DFT results

tetragonal LiCd2AlSe4 (I-4), 2 GPa | PBEsol (remark: without LO-TO splitting) | ω_max(Γ) 402 cm⁻¹
NiSnF6 (R-3), -1% uniaxial strain along [0001] | HSE06 | lattice parameter a 5.332 Å | cell parameter along the c axis 13.64 Å | crystal density 4.324 g/cm3 | nearest-neighbor distance averaged over all atoms 1.973 Å | shortest bond length from Sn to its first coordination sphere 1.968 Å | maximum first-shell bond length around tin 1.968 Å [experimental value: unstrained NiSnF6 (R-3): a = 5.152, c = 13.763 Å]
tetragonal ZrGeO4 (I41/amd), -1% (001) biaxial strain | optB88-vdW | calculated bandgap 3.80 eV
monoclinic Ga2O3, -1.5% (010) biaxial strain | GFN1-xTB (tight binding) | V/N 11.0 Å3/atom [experimental value: unstrained Ga2O3 (C2/m): volume = 10.44 Å³/atom (273 K, diffraction)]
monoclinic Lu2BiAsO8 (C2), at the lattice parameters of Lu2BiSbO8 | r2SCAN (remark: without LO-TO splitting) | ω_max(Γ) 809 cm⁻¹
cubic CrPdFe4 (F-43m) | PBEsol (remark: doubtful) | electronic density of states near the Fermi level (within about 0.4 eV) 0.860 states/eV per atom | spin polarization P close to the Fermi level -13.92 % | Voigt–Reuss–Hill shear modulus 114.1 GPa | E_VRH 283.6 GPa | stiffness matrix element C11 311.5 GPa | stiffness matrix element C12 119.5 GPa
orthorhombic RbH2SI (Pmma) | r2SCAN | average electron effective mass 0.43 m_e
tetragonal TiMoWAl (P4mm) | RPA@r²SCAN | ΔHf -0.18 eV per atom
two-layer pseudowollastonite (CaSiO3), +2% (001) biaxial strain, out-of-plane dimension fixed | GW (G0W0 from r²SCAN) | calculated minimum direct band gap 7.353 eV
tetragonal ordered Mg0.5Cd0.5GeP2 (I-4) | HSE06 | calculated bandgap 2.18 eV
Nb2GaAl3 (R-3m), at 6 GPa | r2SCAN | electronic density of states near the Fermi level (within about 0.2 eV) 0.521 states/eV per atom
trigonal ordered Hf0.5Zr0.5STe (P-3m1) | vdW-DF3-opt1 | electronic density of states near the Fermi level (within about 0.2 eV) 0.321 states/eV per atom
trigonal NiCuP2 (P-3m1) | HSE06 | B0 133 GPa
YGaAl2N4 (Pmm2), +3.6% uniaxial strain along [010] | r²SCAN+D3(BJ)-ATM (remark: without LO-TO splitting) | ω_max(Γ) 733 cm⁻¹
Mg2SSe (P3m1) | LDA | calculated bandgap 2.77 eV
MgZn5S4Se2 (P3m1), -2% biaxial strain in the (0001) plane | PBEsol | low-frequency dielectric constant 8.8
InSbSSe2 (P3m1) | r²SCAN+D3(BJ) | lowest Γ-point phonon frequency excluding acoustic modes (imaginary reported as negative) 41.34 cm⁻¹
orthorhombic MgCu5 (Cmmm) | HSE06 | ΔHf -0.04 eV per atom
trigonal InGa2Al3Sb6 (P3m1), +2% (11-20) biaxial strain, out-of-plane dimension fixed | PET-MAD-S 1.6+D3(BJ) (machine-learned potential) | lowest Γ-point phonon frequency excluding acoustic modes (imaginary reported as negative) 27.79 cm⁻¹
HfFeIrIn (F-43m), +2.4% biaxial strain in the (110) plane, other dimensions held | HSE06 | elastic strain energy 25.80 meV atom⁻¹ | average in-plane stress (σxx + σyy)/2 (tensile > 0) 10.14 GPa
AcSBr (P4/nmm) | HSE12s | calculated bandgap 4.12 eV
monoclinic ScAlO3 (P21/m) | rigid-ion Morse (force field) | lowest Γ-point phonon frequency excluding acoustic modes (imaginary reported as negative) 129.9 cm⁻¹
tetragonal Ru3NiSi2 (P-4m2) | PET-OMat-S (machine-learned potential) | lowest Γ-point phonon frequency excluding acoustic modes (imaginary reported as negative) 124.9 cm⁻¹
hexagonal MgTa3B8 (P6/mmm) | HSE06 | stiffness matrix element C33 421.9 GPa | stiffness matrix element C44 174.7 GPa | νH 0.178 | longitudinal wave velocity of the polycrystalline aggregate 7.360 km/s | transverse sound velocity vt of the polycrystalline aggregate 4.608 km/s | Debye temperature from elastic wave velocities 720.9 K
triclinic AuBr3 (P-1), 1.5 GPa | r²SCAN+D3(BJ)-ATM | V/N 28.3 Å3/atom [experimental value: AuBr3 (P21/c) at ambient pressure: volume = 30.66 Å³/atom (diffraction)]
rhombohedral ordered Cs0.5K1.5S0.5Se0.5 (R3m) | PBEsol | mean clamped-ion dielectric constant 3.394 | static refractive index n(0) averaged over directions 1.842 | ne − no -0.009
Nb2Mo3 (R-3m) | PBEsol | stiffness matrix element C33 325.0 GPa | stiffness matrix element C44 114.4 GPa | νH 0.327 | longitudinal wave velocity of the polycrystalline aggregate 6.119 km/s | transverse sound velocity vt of the polycrystalline aggregate 3.104 km/s | Debye temperature from elastic wave velocities 410.1 K [experimental value: Nb0.4Mo0.6 (alloy, bcc, Im-3m): Debye temperature = 429 K (calorimetric)]
tetragonal BaSr2Zn (I4/mmm) | PET-MAD-S 1.6 (machine-learned potential) | ΔHf -0.08 eV per atom
Ga2Se2S (Cm), -4.5% biaxial strain in the (100) plane | PBE0+SOC | calculated bandgap 2.39 eV
triclinic AgCdVSO3 (P1), at the lattice parameters of AgZnVSO3 | MACE-MPA-0 (machine-learned potential) (remark: without LO-TO splitting) | ω_max(Γ) 812 cm⁻¹
orthorhombic CaYC4 (Cmmm) | LDA | electronic density of states near the Fermi level (within about 0.2 eV) 0.160 states/eV per atom
orthorhombic InSbS3 (Cmc21) | HSE06+D3(BJ) | V/N 22.5 Å3/atom